DFT results

Crystal & Space group & Case & Theory & Remark & Result & observed \\
\hline
Hf$_{3}$Ti$_{2}$Zr$_{2}$Si$_{5}$ & C2 & - & PET-OMat-S (machine-learned potential) & - & softest optical mode frequency at q = 0 (negative if unstable) -59.20 cm^-1 & - \\
CuSmBiO4 & #107 & - & PBE & - & near-Fermi-level density of states (DOS, window half-width ≈ 0.2 eV) 0.729 states/eV per atom; spin polarisation of the electronic states near the Fermi level 86.54 %; max. atomic spin moment m$_{s}$ 4.947 μB & - \\
Hg$_{3}$B$_{2}$Ge$_{3}$C$_{2}$ & P-6m2 & - & PBEsol & - & heat of formation 1.0 eV atom⁻¹ & - \\
TaInCl$_{8}$ & P2 & -0.75% biaxial strain in the (010) plane & PBE+D3(BJ) & - & maximum first-shell bond length around tantalum 2.581 Å; perpendicular strain ε$_{⊥}$ along the (010) normal 0.799 % & - \\
In$_{2}$NAs & R3m & -0.8% biaxial strain in the (0001) plane & MACE-MPA-0 (machine-learned potential) & - & strain energy per atom 1.051 meV/atom; ⟨σ$_{∥}$⟩ (tension positive) -0.944 GPa & - \\
Sc5GaN6 & C2/m & - & r2SCAN & - & mass density 4.692 g/cc; average nearest-neighbor distance ⟨d$_{NN}$⟩ 2.216 Å; lattice constant a 13.82 Å; cell length b 3.164 Å; c-axis lattice parameter 6.296 Å; conventional unit-cell parameter β 103.2 degrees & - \\
WTiC$_{2}$ & R-3m & - & MACE-MPA-0 (machine-learned potential) & without LO-TO splitting & maximum zone-center phonon frequency (no LO-TO splitting) 658 cm^-1 & - \\
RuTiSr$_{2}$O$_{6}$ & I4/m & -3% biaxial strain in the (110) plane, other dimensions held & PBE & - & near-Fermi-level density of states (DOS, window half-width ≈ 0.2 eV) 0.550 states/eV per atom; strain energy per atom 32.72 meV/atom; ⟨σ$_{∥}$⟩ (tension positive) -15.25 GPa & - \\
WC-type NbN & P-6m2 & - & LDA & - & mean atomic volume 10 Å³/atom & volume 10.44 Å³/atom (diffraction) \\
Al$_{2}$GaInO$_{6}$ & Cm & +3% biaxial strain in the (100) plane & r2SCAN & - & theoretical smallest direct gap 2.995 eV & - \\
VZr$_{2}$N$_{3}$ & P-3m1 & - & PET-OMat-S (machine-learned potential) & - & elastic constant C$_{44}$ 161.0 GPa; Poisson's ratio from the Hill-averaged bulk and shear moduli 0.275; longitudinal wave velocity of the polycrystalline aggregate 7.653 km s⁻¹; speed of sound (shear waves, polycrystal) 4.264 km s⁻¹; θ$_{D}$ from the mean sound velocity 634.3 K & - \\
Ni$_{2}$Co$_{2}$WSi$_{7}$ & R3m & +0.5% biaxial strain in the (0001) plane & PBEsol & - & perpendicular strain ε$_{⊥}$ along the (0001) normal -0.385 % & - \\
ReMoS$_{4}$ & - & 2D sheet & revPBE & - & near-Fermi-level density of states (DOS, window half-width ≈ 0.2 eV) 0.497 states/eV per atom & - \\
Cr$_{4}$MgO$_{8}$ & F-43m & no spin & PBE & - & mean atomic volume 10 Å³/atom & - \\
TiScIn$_{2}$O$_{6}$ & I4/m & - & PBE & - & heat of formation -2.2 eV atom⁻¹ & - \\
TaAlBa$_{2}$O$_{6}$ & P4/mmm & - & PET-OMat-S (machine-learned potential) & - & elastic constant C$_{44}$ 119.9 GPa; Poisson's ratio from the Hill-averaged bulk and shear moduli 0.230; longitudinal wave velocity of the polycrystalline aggregate 6.285 km s⁻¹; speed of sound (shear waves, polycrystal) 3.722 km s⁻¹; θ$_{D}$ from the mean sound velocity 518.8 K & - \\
hexagonal-diamond Ge & P6$_{3}$/mmc & -0.75% biaxial strain in the (0001) plane & r2SCAN & - & theoretical energy band gap 0.2 eV & - \\
SrMgBr4 & P4/mmm & - & PBE & - & heat of formation -1.7 eV atom⁻¹ & - \\
InSrRbP$_{2}$ & P-4m2 & - & PBE & - & heat of formation -0.5 eV atom⁻¹ & - \\
CSi$_{5}$ & P3m1 & - & PBE & - & mass density 2.484 g/cc; average nearest-neighbor distance ⟨d$_{NN}$⟩ 2.139 Å; lattice constant a 3.611 Å; c-axis lattice parameter 9.023 Å; ⟨d$_{NN}$⟩ (C site, 4-fold coordination) 2.098 Å & - \\
CsGeIBr2 & P4/mmm & - & PBEsol & - & theoretical smallest direct gap 0.423 eV & - \\
trigonal Mg$_{3}$Sb$_{2}$ & - & -2% biaxial strain in the (10-10) plane & PW91 & without LO-TO splitting & maximum zone-center phonon frequency (no LO-TO splitting) 261 cm^-1 & - \\
ZrMoN$_{2}$ & P4/mmm & - & AM05 & - & near-Fermi-level density of states (DOS, window half-width ≈ 0.2 eV) 0.624 states/eV per atom; average Fermi velocity 5.323 10⁵ m/s & - \\
GaVO4 & Cmmm & at 5 GPa & PBEsol & - & orientationally averaged effective hole mass (harmonic average) 1.712 m₀ & - \\
AlB$_{2}$ & P6/mmm & +1.5% biaxial strain in the (10-10) plane & PET-OMAD-S (machine-learned potential) & - & softest optical mode frequency at q = 0 (negative if unstable) 260.2 cm^-1 & - \\
Ge2Ti2Te5 & P-3m1 & +2% uniaxial strain along [11-20] & rev-vdW-DF2 & - & lattice constant a 3.818 Å; c-axis lattice parameter 18.38 Å; mass density 6.225 g/cc; average nearest-neighbor distance ⟨d$_{NN}$⟩ 2.822 Å; maximum first-shell bond length around germanium 2.919 Å; avg. transverse strain ε$_{T}$ -0.632 % & - \\
AlGa$_{3}$P$_{2}$Sb$_{2}$ & Amm2 & - & PBE & - & mean atomic volume 25 Å³/atom & - \\
CuBr$_{2}$ & C2/m & - & PBE+D3(BJ) & - & theoretical energy band gap 0.0 eV & - \\
half-Heusler CoNbSb & - & - & LDA & - & average Fermi velocity 2.130 10⁵ m/s & - \\
TiP2S6 & Fdd2 & - & PBE & - & theoretical energy band gap 1.4 eV & - \\
B2 AlCo & Pm-3m & +1% biaxial strain in the (110) plane & PET-MAD-S 1.6 (machine-learned potential) & - & mean atomic volume 11 Å³/atom & - \\
Zn$_{2}$Mg$_{2}$S$_{3}$Se & P3m1 & - & r2SCAN & doubtful: it includes the strain energy of another functional's geometry & heat of formation -1.3 eV atom⁻¹ & - \\